HSE06 run on SnGe4C [Cm] finished: computed band gap = 0.00 eV
r2SCAN run on CrB-type YGe finished: cell length a = 4.285 Å, cell parameter along the b axis = 10.73 Å, c-axis length = 3.954 Å, theoretical density = 5.901 g/cm^3, mean NN distance = 2.828 Å, average distance between Ge and its 9 nearest neighbours = 2.962 Å [measured: a = 4.262, b = 10.694, c = 3.941 Å (powder, diffraction, on the paper's own axes)]
PBEsol run on RbGdSeS [P2/m] finished: computed band gap = 1.52 eV
HSEsol run on ordered GaTe0.5Se0.5, sheet, two layers, parallel, Se over a hollow (remark: doubtful) finished: E_vac − E_CBM = 3.63 eV
PBEsol run on ordered Cd0.5Hg0.5Se0.5S0.5 [R-3m], 4 + 4 superlattice finished: computed band gap = 0.00 eV
r2SCAN run on Ga6N3P2As [Pm] finished: volume per atom = 15.7 Å3/atom
optB88-vdW run on Ni3Pd3Sn2 [Pmm2], 1 + 1 superlattice finished: mean density of states in a window of roughly ±0.4 eV centred on E_F = 0.722 states/eV per atom
rSCAN run on intermetallic Ti3Al [P63/mmc] (remark: doubtful: it includes the strain energy of another functional's geometry) finished: formation energy from the elements = -0.31 eV/atom [measured: formation enthalpy = -100 kJ/mol, or -0.26 eV/atom]
AM05 run on CsKTlGaPb2 [Pmm2], 1 + 1 superlattice (remark: doubtful: it includes the strain energy of another functional's geometry) finished: formation energy from the elements = -0.16 eV/atom
r2SCAN run on intermetallic Mo2Ag2CuAl3 [P4mm] finished: volume per atom = 15.2 Å3/atom
HSE06 run on HgSbAs [R3m] (remark: doubtful: it includes the strain energy of another functional's geometry) finished: formation energy from the elements = 0.08 eV/atom
r2SCAN run on intermetallic Ta6AgAu [P4/mmm], 2 + 2 superlattice finished: mean density of states in a window of roughly ±0.4 eV centred on E_F = 0.858 states/eV per atom
rVV10 run on AcHClI [R3m] finished: computed band gap = 3.68 eV
revTPSS run on intermetallic ZrScAl [P3m1], 2 + 2 superlattice finished: mean density of states in a window of roughly ±0.4 eV centred on E_F = 1.078 states/eV per atom
r2SCAN run on ordered NbSe0.5S0.5 [Pmm2], 2 + 2 superlattice finished: formation energy from the elements = -0.86 eV/atom
r2SCAN run on ordered InBr0.5Cl0.5 [Pmmn], 2 + 2 superlattice finished: computed band gap = 1.24 eV
LDA run on Mg2C [Fm-3m] finished: volume per atom = 12.8 Å3/atom
PET-OMat-S (machine-learned potential) run on W4B3C3 [Amm2], 1 + 1 superlattice finished: formation energy from the elements = 0.30 eV/atom
TM run on intermetallic Mo2CoCu [Pmm2] finished: computed band gap = 0.00 eV
BLYP run on intermetallic AgCu2 [Cmcm] finished: computed band gap = 0.00 eV
r2SCAN-L run on TiB [Cmcm] (remark: doubtful: it includes the strain energy of another functional's geometry) finished: formation energy from the elements = -0.84 eV/atom [measured: TiB (Pnma): formation enthalpy = -160.25 kJ/mol, or -0.83044 eV/atom (298 K)]
BEEF-vdW run on intermetallic Mn6CoNi [P-6m2], 1 + 1 superlattice finished: mean density of states in a window of roughly ±0.4 eV centred on E_F = 1.371 states/eV per atom, spin polarization around the Fermi energy = 1.35 %, largest local magnetic moment (spin contribution) = 0.287 μB
RPA@r2SCAN run on ZnWN2 [P63mc] finished: formation energy from the elements = -0.35 eV/atom
r2SCAN run on SiGe3C [Imm2] finished: formation energy from the elements = 0.36 eV/atom